Calculated properties

Experiment gives Si0.70Ge0.30 (alloy, amorphous) an optical gap of 1.5 eV (film, hydrogenated (a-Si1-xGex:H)). mBJ predicts that a neutral Ge-on-Si antisite defect (Ge_Si) (site 3 of 4) in Ge₃Si₇ (C2, monoclinic) (supercell of 30 atoms) has a calculated widest gap in the density of states around EF of 1.222 eV and a calculated energy separation between the highest filled and lowest empty states of 1.222 eV.
Measurements on undoped WO3 (P21/c) find a band gap of 2.7 eV (indirect). HSE06 predicts that a neutral vacant O site (Va_O) (site 1 of 6) in monoclinic WO₃ (P2₁/c, monoclinic) (supercell of 32 atoms) has a calculated widest gap in the density of states around EF of 1.693 eV, a calculated energy separation between the highest filled and lowest empty states of 0.000 eV, a net spin magnetization integrated over the cell of 0.000 μ_B and a largest atomic spin magnetic moment of 0.000 μ_B.
rev-vdW-DF2 predicts that a neutral vacant H site (Va_H) (site 1 of 2) in Mg₃H₄O₅ (P3̄m1, trigonal) (supercell of 48 atoms) has a calculated widest gap in the density of states around EF of 3.818 eV and a calculated energy separation between the highest filled and lowest empty states of 0.000 eV.
HSE06@PBE gives As replacing N (As_N) (site 4 of 6) in GaAlN₂ (Cm, monoclinic) (1-in-18 replacement) a calculated widest gap in the density of states around EF of 2.859 eV and a calculated energy separation between the highest filled and lowest empty states of 2.859 eV.
HSE06@PBE predicts that a neutral S-on-Se antisite defect (S_Se) in a sheet of SnPbSSe (supercell of 36 atoms) has a calculated widest gap in the density of states around EF of 1.700 eV and a calculated energy separation between the highest filled and lowest empty states of 1.700 eV.
PBE0@PBE predicts that a neutral vacant Se site (Va_Se) in Zn₄SeS₃ (P4̄3m, cubic) (supercell of 32 atoms) has a calculated widest gap in the density of states around EF of 3.479 eV and a calculated energy separation between the highest filled and lowest empty states of 3.479 eV.
Experiment gives undoped LiGaO2 (orthorhombic, Pna21) a band gap of 5.6 eV. HSE06@PBE predicts that N replacing O (N_O) in alpha-LiGaO₂ (1-in-14 replacement) has a calculated widest gap in the density of states around EF of 2.796 eV, a calculated energy separation between the highest filled and lowest empty states of 2.097 eV, a net spin magnetization integrated over the cell of 1 μ_B and a largest atomic spin magnetic moment of 0.249 μ_B.
PBEsol gives Ba3SrMo4O16 (P1) a calculated widest gap in the density of states around EF of 3.951 eV and a calculated energy separation between the highest filled and lowest empty states of 3.951 eV.
r2SCAN gives Zn₄Se₂TeS (I4̄2m, tetragonal) a calculated widest gap in the density of states around EF of 1.884 eV and a calculated energy separation between the highest filled and lowest empty states of 1.884 eV.
PBEsol+D3 predicts that H replacing O (H_O) (next to 1 Ge, 1 Si and 1 Sn) in SnGeSi₂O₈ (Cmm2, orthorhombic) (12.5% H doping) has a calculated widest gap in the density of states around EF of 1.047 eV and a calculated energy separation between the highest filled and lowest empty states of 0.000 eV.
vdW-DF-cx predicts that SnSiO₄ (Cmmm, orthorhombic) (biaxially strained by +1% in the (001) plane (tetragonal {001})) has a calculated widest gap in the density of states around EF of 1.809 eV and a calculated energy separation between the highest filled and lowest empty states of 1.809 eV.
Measurements on MgZn3O4 (alloy, P63mc) find a band gap of 3.83 eV (film, optical absorption). r2SCAN predicts that a neutral Zn-on-Mg antisite defect (Zn_Mg) in MgZn₃O₄ (Pm, monoclinic) (supercell of 32 atoms) has a calculated widest gap in the density of states around EF of 1.670 eV and a calculated energy separation between the highest filled and lowest empty states of 1.670 eV.